Formula; Symmetry; Case; Theory; Remark; Result; measured
orthorhombic In3AsS2; Immm, #71; (010) facet, 11.1 Å film; DFT (PBEsol); -; surface energy 0.35 J/m2; -
tetragonal MnK2Cl4Br2; I4/mmm, #139; Re_{Mn}, 1 in 4; PET-OMat-S (machine-learned potential); -; substitution energy E_sub 1.26 eV; -
orthorhombic CrMo; Cmmm, #65; (010) facet, 10.7 Å film; TASK; -; computed energy band gap 0.00 eV; -
AgNi2GaF8; Cmmm; -; SevenNet-0 (machine-learned potential); without LO-TO splitting; highest phonon wavenumber at q = 0 (without LO–TO splitting) 497 1/cm; -
rhombohedral Hg2Sb12Se7Te14; R3, #146; far pair; HSE06+D3(BJ); -; computed widest band gap in the vicinity of the Fermi level 0.555 eV; -
Ag3Au3Cu; Imm2; -; DFT (PBEsol); -; "near-Fermi-level density of states (DOS, window half-width ≈ 0.4 eV) 0.269 states/eV per atom; Voigt–Reuss–Hill shear modulus 31.79 GPa; VRH Young's modulus 89.00 GPa; largest normal-mode wavenumber at the simulation cell's Brillouin-zone center 173.3 1/cm; νH 0.400; speed of sound (longitudinal, polycrystalline) 3.635 km s⁻¹"; -
α-cristobalite GeO2; -; Ir_{Ge}, 1 in 8; r2SCAN meta-GGA; -; "net spin magnetisation per cell 3 μ_B; highest spin magnetic moment among all atomic sites 1.857 μ_B"; -
orthorhombic InSc3Mg; Cmcm, #63; (001) facet, 9.3 Å film; r2SCAN meta-GGA; -; "mean NN distance 3.045 Å; slab thickness between the outermost nuclei 7.319 Å; shortest interatomic distance 3.004 Å"; -
monoclinic In2CdS2Se2; C2, #5; Pb_{In} (site 1 of 2), 1 in 10; HISS; -; "computed E_gap (HOMO-LUMO) 0.814 eV; net spin magnetisation per cell 1 μ_B; highest spin magnetic moment among all atomic sites 0.191 μ_B"; -
rhombohedral AlV3Nb2; R-3m, #166; neutral Nb_{Al}, 24-atom cell, from the pure elements; vdW-DF2; -; energy of formation 1.15 eV; -
trigonal Cu2Ni3Ru; P3m1, #156; (11-20) facet, 5.1 Å film; PET-OMat-S (machine-learned potential); -; surface energy 2.16 J/m2; -
chalcopyrite CdGeAs2; I-42d; Ca substituting for Cd, 1 in 10; HSE06 hybrid DFT; -; "computed widest band gap in the vicinity of the Fermi level 0.653 eV; computed E_gap (HOMO-LUMO) 0.653 eV"; undoped CdGeAs2 (I-42d): band gap 0.53 eV
Y6Rh5Pd; Cmmm; -; r2SCAN+D3(BJ); -; V/N 19.8 Å3/atom; -
cubic Fe2MnSi; Fm-3m, #225; Mg_{Fe}, 1 in 16; DFT (PBEsol); -; "a-axis length 5.555 Å; ⟨dNN⟩ (dopant site, 8-fold coordination) 2.474 Å; per-atom volume change ΔV/V0 1.912 %"; -
tetragonal W2Nb5Ta; I4/mmm, #139; (100) facet, 4.6 Å film; HISS; -; computed energy band gap 0.00 eV; -
W2Mo13; P-1; (110) surface, 8.4 Å film; HSE06 hybrid DFT; doubtful: a label or description may not fit the structure that was computed; near-Fermi-level density of states (DOS, window half-width ≈ 0.2 eV) 0.601 states/eV per atom; -
cubic K4H3F; Pm-3m, #221; neutral Va_{K} (next to 2 F and 4 H), 32-atom cell; r2SCAN meta-GGA; -; "average displacement of first-nearest-neighbor atoms away from the defect site 0.178 Å; largest displacement of a host atom 0.227 Å"; -
monoclinic InZnPd2Pt4Mg8; P2/m, #10; -; DFT (PBEsol); -; "near-Fermi-level density of states (DOS, window half-width ≈ 0.4 eV) 0.314 states/eV per atom; ΔE_mix vs. R-3m Mg4Pt2PdIn and R-3m Mg4Pt2PdZn 1.739 meV per atom"; -
orthorhombic MgSrGe; Pnma, #62; (001) facet, 12.7 Å film; HSE06 hybrid DFT; -; EA 2.14 eV; -
monoclinic Y2CaSe4; P2/m, #10; neutral Va_{Se} (5-fold site), 28-atom cell; r2SCAN+D3(BJ); -; "net spin magnetisation per cell 0.000 μ_B; highest spin magnetic moment among all atomic sites 0.042 μ_B"; -
AgCuCdSiTe4; I-4; Au substituting for Cd, 1 in 5; OFR2; doubtful: it includes the strain energy of another functional's geometry; substitution energy E_sub 0.95 eV; -
orthorhombic PtZr2Si2; Immm, #71; -; HSE12; -; computed energy band gap 0.00 eV; -
tetragonal SnMgF6; P4/mmm, #123; -; PET-MAD-S 1.6+D3(BJ) (machine-learned potential); -; V/N 16.0 Å3/atom; -
CuBS2; I-42d; Mo substituting for Cu, 1 in 10; r2SCAN meta-GGA; -; "a-axis length 5.001 Å; cell parameter along the c axis 9.075 Å; per-atom volume change ΔV/V0 0.899 %"; -
Mn13Si3; Pm-3m; -; r2SCAN+rVV10; doubtful: the run may have ended in a false, metastable or unconverged electronic or spin state; "near-Fermi-level density of states (DOS, window half-width ≈ 0.4 eV) 0.650 states/eV per atom; degree of spin polarisation around EF -21.52 %; highest spin magnetic moment among all atomic sites 3.571 μ_B"; -
ScFeC2; P4/nmm; -; r2SCAN meta-GGA; -; "near-Fermi-level density of states (DOS, window half-width ≈ 0.2 eV) 0.405 states/eV per atom; degree of spin polarisation around EF -23.38 %; highest spin magnetic moment among all atomic sites 2.082 μ_B"; -
InNi2Mg; -; (10-10) film, about 11 Å thick (on the ordered crystal's own axes), with Tl for the outermost In; HSE06 hybrid DFT; -; E_vac − EF 4.36 eV; -
tetragonal Zn4CdTe5; I-4, #82; (100) facet, 19.4 Å film; HSE06 hybrid DFT; -; surface energy 0.54 J/m2; -
cubic AuRhMg2; Fm-3m, #225; -; r2SCAN meta-GGA; -; "near-Fermi-level density of states (DOS, window half-width ≈ 0.2 eV) 0.467 states/eV per atom; average electron speed at the Fermi level 6.178 10⁵ m/s"; -
cubic Zn2AgLa; Fm-3m, #225; Al_{Zn}, 1 in 16; HSE06 hybrid DFT; -; substitution energy E_sub -0.04 eV; -
tetragonal CuNi2; I4_1/amd, #141; (001) facet, 5.2 Å film; PBEsol+DMFT; -; "maximum PM-phase persistent d-shell moment 0.707 μ_B; maximum equal-time d-shell moment 1.028 μ_B; quasiparticle mass enhancement factor m*/mb 4.848"; -
tetragonal Co2LaBP; I4mm, #107; neutral Va_{La}, 25-atom cell, from the pure elements; optB86b-vdW; doubtful: it includes the strain energy of another functional's geometry; energy of formation 3.78 eV; -